Calculated properties

LaBeGe (P-6m2) by DFT-r2SCAN => V/N 20.9 Å³/atom
InGa2Se3 (Cm, No. 8), gap: HSE06, wavelength: 589, thickness: 500 by an independent-particle absorption spectrum (r2SCAN, shifted to HSE06's gap) => calculated offset of the absorption edge above Eg 0.23 eV, index of refraction at 589 nm 2.88, birefringence Δn at 589 nm 0.020
B2TeSe4 (I4/m, No. 87) by DFT-HSE06 => calculated min. direct gap 2.10 eV
Mg2IrH2 (I4/mmm, No. 139) by DFT-r2SCAN => r2SCAN square-wire resistivity ρ (w = 8 nm, T = 300 K) 40.2 micro-ohm cm
SrSnP (P4/nmm, No. 129) by DFT-r2SCAN => V/N 28.7 Å³/atom
La6PbSn (Fm-3m, No. 225) by DFT-r2SCAN => total magnetic moment per atom 0.18 μB per atom
Cu3Au-type MnNi3 by DFT-r2SCAN => max. atomic moment 3.54 Bohr magnetons, magnetic polarization J 1.45 T, abs(P(EF)) 30 %; vs experimental value: ordered moment 3.18 μB (for Mn, ordered alloy, average Mn moment), saturation magnetisation 1.09 T (Cu3Au(L1_2) type, ordered, extrapolated to 0 K, highest reported value)
YBeB (P63/mmc, No. 194) by DFT-r2SCAN => total magnetic moment per atom 0.09 μB per atom
SrPt2B2C (I4/mmm) by isotropic Eliashberg theory in PBEsol => superconducting transition temperature from isotropic Eliashberg theory 0.0 K
BaYIr4 (F-43m, No. 216) by DFT-r2SCAN => heat of formation -0.42 eV atom⁻¹
cubic thallium cadmium fluoride by DFT-HSE06 => total magnetic moment per atom 0.00 μB per atom
Mg4AlPS4 (I-4) by DFT-r2SCAN => crystallographic density Dx 2.10 g/cc, decomposition energy (negative if stable) 158 meV per atom, E_coh 3.90 eV atom⁻¹
CuGa5Ti2O12 (Pbam, No. 55) by r2SCAN with independent particles and HSE06's gap, at long wavelengths => long-wavelength birefringence in the independent-particle approximation 0.104, zero-frequency IPA refractive index n(0) 2.06
LuRh2Ge2 (I4/mmm, No. 139) by DFT-r2SCAN => heat of formation -0.88 eV atom⁻¹
vanadium pentoxide (V2O5) (Pmc21, No. 26) by DFT-r2SCAN (remark: without LO-TO splitting) => ω_max(Γ) 1083 cm^-1; vs experimental value: V2O5 (Pmmn): highest zone-centre phonon 992 cm⁻¹ (Raman spectroscopy)
Y2CF2 (R-3m), temperature: 600, doping: 20 by DFT-r2SCAN => n-type power factor along the best axis relative to the polycrystalline average 1.46
NaPt2In (I4/mmm, No. 139) by DFT-r2SCAN => total magnetic moment per atom 0.00 μB per atom
tantalum borate (TaBO4) (I41/amd, No. 141) by r2SCAN with independent particles and HSE06's gap, at 589 nm => index of refraction at 589 nm 2.13
marcasite-type osmium diantimonide by DFT-r2SCAN => crystallographic density Dx 11.07 g/cc, decomposition energy (negative if stable) -61 meV per atom, E_coh 4.46 eV atom⁻¹; vs experimental value: density 11.31 g/cm³ (loellingite)
Th2PON (Amm2, No. 38) by a calculation of effective masses (r2SCAN on HSE06's structure, without spin-orbit coupling) => mean hole effective mass mh* 0.56 m_e, m*_DOS,e 0.70 m_e, smallest principal value of the conduction-band effective mass tensor 0.25 m_e, effective electron mass mn* in the direction of largest mass 1.98 m_e, CB to CB+1 separation ΔE at the CBM k-point 0.84 eV, r2SCAN DOS effective mass of holes 0.95 m_e
Re2AlSi (P4/mmm) by DFT-r2SCAN => heat of formation -0.13 eV atom⁻¹
Pd2CdZn (I4/mmm) by DFT-PBEsol => phonon-limited resistivity along the most conductive direction at 300 K 2.37 micro-ohm cm, electrical resistivity anisotropy ratio (max/min) 1.94, ρph(77 K) from Ziman's resistivity formula 0.66 micro-ohm cm, phonon-limited (1/ρ)(dρ/dT) at T = 300 K 0.35 % per K, Drude relaxation time at 300 K 27.3 fs, PBEsol plasma energy 7.15 eV
Sc2Hf3Ti7N12 (P4/mmm, No. 123), compare: mixture by BEEF-vdW against the same mixture => E(compound) − E(competing-phase mixture) in BEEF-vdW 47 meV per atom
Cs4BeSb2 (R-3m, No. 166) by DFT-HSE06 => calculated min. direct gap 1.92 eV
actinium oxyiodide (AcOI) (P4/nmm, No. 129) by an optimally tuned hybrid with spin-orbit coupling => calculated energy band gap 5.59 eV
BiTa2S4 (R-3m, No. 166) by DFT-PBEsol => total magnetic moment per atom 0.00 μB per atom
K2Zn2TeS4 (C2/m) by r2SCAN+rVV10 => heat of formation -0.88 eV atom⁻¹
PbAu2Cl8 (I422, No. 97) by r2SCAN+rVV10 => V/N 26.4 Å³/atom
MoTeO6 (P-1, No. 2) by DFT-r2SCAN => heat of formation -1.48 eV atom⁻¹
LuSe3 (Cmcm, No. 63) by r2SCAN+rVV10 => energy cost of exfoliation per unit area (ΔE_exf) 23.6 meV/Å^2
Li2LaO2(OH) (P21/m, No. 11) by DFT-r2SCAN (remark: without LO-TO splitting) => ω_max(Γ) 3755 cm^-1
Ga2AsSeBr (Pmn21, No. 31) by DFT-HSE06 => calculated min. direct gap 2.10 eV